Simulation summary

[PET-OMAD-S+D3(BJ) (machine-learned potential)] HfTeS4 in C2/m: atomic volume = 21.4 Å3/atom
[DFT-PBEsol] CaLaPd₂As₂ in P3̄m1, under uniaxial strain of +2.4% in the [112̄0] direction: wavenumber of the lowest-lying optical phonon at the Brillouin zone centre (negative if imaginary) = 58.49 cm^-1
[DFT-r2SCAN] CuAuCdGeS₃Te in P1, pressurized to 1 GPa (remark: without LO-TO splitting): highest-frequency Γ mode without LO–TO splitting = 363 cm^-1
[DFT-HSE06] TaRh2Al3 in P4mm (remark: doubtful: the average over energy may be far from the value at the Fermi level itself, and can even change the other way): average DOS within approximately ±0.2 eV of the Fermi level = 0.326 states/eV per atom
[r²SCAN+SOC] gold in Fm3̄m, under uniaxial strain of -3% in the [001] direction: average DOS within approximately ±0.2 eV of the Fermi level = 0.282 states/eV per atom, mean carrier speed at the Fermi energy = 13.61 10⁵ m/s, free-carrier plasma energy averaged over all directions = 8.923 eV, ωp (basal plane) = 8.948 eV, unscreened plasma frequency along c = 8.872 eV, product of resistivity and electron mean free path, averaged over directions = 8.490 10⁻¹⁶ Ω m² [observed: unstrained Au (Fm-3m): plasma energy 9.06 eV (Drude fit to measured dielectric function), plasma energy 8.6 eV (Drude model), plasma energy 9 eV]
[DFT-PBEsol] cadmium selenide in Cmc2₁: atomic volume = 28.3 Å3/atom [observed: CdSe (P63mc): volume 28.05 Å³/atom (diffraction)]
[DFT-HSE06] CsAu₃S₂ in P3̄m1: lattice constant a = 6.380 Å, lattice parameter c = 5.586 Å, ρ_calc = 6.644 g/cm^3, mean distance to the closest neighbouring atom = 2.589 Å [observed: a = 6.192, c = 5.08 Å (diffraction)]
[DFT-HSE06] Ni₂AlSi₂ in P3̄m1: average DOS within approximately ±0.2 eV of the Fermi level = 0.199 states/eV per atom
[DFT-r2SCAN] In4S2TeSe3 in P1: mean electronic dielectric constant ε∞ = 6.545, zero-frequency electronic refractive index (directional average) = 2.558
[rev-vdW-DF2] AlBN2 in Cm, -0.75% biaxial strain in the (001) plane: E_strain = 1.773 meV/atom, direction-averaged in-plane stress σip (positive for tension) = -4.030 GPa
[DFT-r2SCAN] iron tetranitride in P1̄, (001)-plane biaxial strain: -2%: d_max from N to its first coordination shell = 1.481 Å, out-of-plane strain normal to (001) = 1.096 %
[DFT-r2SCAN] In3GaP2Sb2 in C2, +1% biaxial strain in the (100) plane (remark: without LO-TO splitting): highest-frequency Γ mode without LO–TO splitting = 326 cm^-1
[DFT-PBEsol] Pb₅SeTe₄ in R3m (remark: doubtful: the gap is so narrow that the bands may be inverted): direction-averaged hole mass mh (harmonic mean) = 0.463 m0
[DFT-HSE06] Sr₃Mg₂Cu₂As₄ in P3̄m1: computed E_gap = 1.05 eV
[DFT-HSE06] BeZnGe₂Sb₃P in P1: computed minimum vertical band gap = 1.031 eV, direction-averaged hole mass mh (harmonic mean) = 0.142 m0
[DFT-HSE06] LuScCu2O2Te2 in P4mm (remark: without LO-TO splitting): highest-frequency Γ mode without LO–TO splitting = 515 cm^-1